Task: estimate the MACE-MPA-0 (machine-learned potential) result for KNbO2S (P4mm, No. 99).
Answer: shear modulus (Hill average) 31.53 GPa, Young's modulus (Hill average) 81.16 GPa, elastic constant C11 126.1 GPa, elastic constant C12 81.35 GPa, elastic constant C13 31.58 GPa and elastic constant C33 74.91 GPa

Q: What does GGA-PBE give for Sr2AgO6I (Fm-3m, No. 225) (remark: doubtful)?
A: The shear modulus (Hill average) is 12.63 GPa, the Young's modulus (Hill average) is 36.23 GPa, the elastic constant C11 is 130.8 GPa, the elastic constant C12 is 73.31 GPa, the elastic constant C44 is 6.74 GPa and the Poisson's ratio (Hill average) is 0.435.

In experiments on Cu (Fm-3m), the shear modulus is 46 GPa (fcc), the Young's modulus is 129.8 GPa (298 K, OFHC grade), the C11 is 168 GPa (fcc, single crystal), the C12 is 121.4 GPa (single crystal, 300 K) and the C44 is 75.4 GPa (fcc).
Q: What does GFN1-xTB (tight binding) give for Cu (Fm-3m)?
A: The shear modulus (Hill average) is 19.02 GPa, the Young's modulus (Hill average) is 52.44 GPa, the elastic constant C11 is 87.64 GPa, the elastic constant C12 is 64.15 GPa and the elastic constant C44 is 26.28 GPa.

Q: What does r²SCAN give for Zn2HgSeTe2 (I-4m2, No. 119)?
A: The shear modulus (Hill average) is 21.19 GPa, the Young's modulus (Hill average) is 55.72 GPa, the elastic constant C11 is 84.20 GPa, the elastic constant C12 is 25.18 GPa and the elastic constant C13 is 41.32 GPa.

Task: estimate the SevenNet-l3i5+D3(BJ) (machine-learned potential) result for Ba2ZrPbO6 (P4/mmm).
Answer: shear modulus (Hill average) 76.28 GPa, Young's modulus (Hill average) 191.8 GPa, elastic constant C11 255.0 GPa, elastic constant C12 71.01 GPa, elastic constant C13 71.51 GPa and elastic constant C33 248.2 GPa

Task: estimate the PET-OMat-S (machine-learned potential) result for InGa2P3 (P3m1, No. 156).
Answer: shear modulus (Hill average) 39.87 GPa, Young's modulus (Hill average) 100.1 GPa, elastic constant C11 124.9 GPa, elastic constant C12 40.60 GPa, elastic constant C13 34.75 GPa and elastic constant C33 145.4 GPa

Task: estimate the GGA-PBEsol result for cubic perovskite SrTaO3.
Answer: shear modulus (Hill average) 85.79 GPa, Young's modulus (Hill average) 225.1 GPa, elastic constant C11 416.2 GPa, elastic constant C12 91.50 GPa, elastic constant C44 54.33 GPa and Poisson's ratio (Hill average) 0.312

Measurements on NbP (I41md) find a C11 of 350 GPa (tetragonal non-centrosymmetric, single crystal, 77 K, ultrasound pulse-echo) and a C33 of 270 GPa (tetragonal non-centrosymmetric, single crystal, 77 K, ultrasound pulse-echo).
Task: estimate the r²SCAN result for NbP (I41md).
Answer: shear modulus (Hill average) 114.0 GPa, Young's modulus (Hill average) 286.2 GPa, elastic constant C11 343.3 GPa, elastic constant C12 152.4 GPa, elastic constant C13 125.8 GPa and elastic constant C33 277.8 GPa

Task: estimate the PET-OMat-S (machine-learned potential) result for CdHgSn2S4 (P3m1, No. 156) (remark: doubtful: it relaxed to a cell whose proportions differ from the given one's by over 8%).
Answer: shear modulus (Hill average) 6.30 GPa, Young's modulus (Hill average) 17.59 GPa, elastic constant C11 54.72 GPa, elastic constant C12 47.45 GPa, elastic constant C13 15.93 GPa and elastic constant C33 25.80 GPa

Task: estimate the PET-OMat-S (machine-learned potential) result for Fe4Co3Pd (P4/mmm, No. 123).
Answer: shear modulus (Hill average) 45.21 GPa, Young's modulus (Hill average) 124.6 GPa, elastic constant C11 185.7 GPa, elastic constant C12 161.4 GPa, elastic constant C13 163.8 GPa and elastic constant C33 179.2 GPa

Task: estimate the PET-OMAD-S (machine-learned potential) result for MoZrN2 (P-6m2, No. 187).
Answer: shear modulus (Hill average) 119.5 GPa, Young's modulus (Hill average) 313.3 GPa, elastic constant C11 421.3 GPa, elastic constant C12 195.1 GPa, elastic constant C13 207.4 GPa and elastic constant C33 429.3 GPa

In the lab, Co (Fm-3m) shows a Young's modulus of 199.7 GPa (β (fcc), 298 K), a C11 of 225 GPa (298 K), a C12 of 160 GPa (298 K), a C44 of 92 GPa (298 K) and a Poisson's ratio of 0.337 (β (fcc), 298 K). In the lab, Co (P63/mmc) shows a shear modulus of 75 GPa.
Q: What does SevenNet-0 (machine-learned potential) give for fcc Co?
A: The shear modulus (Hill average) is 56.43 GPa, the Young's modulus (Hill average) is 146.8 GPa, the elastic constant C11 is 168.5 GPa, the elastic constant C12 is 99.45 GPa, the elastic constant C44 is 78.40 GPa and the Poisson's ratio (Hill average) is 0.300.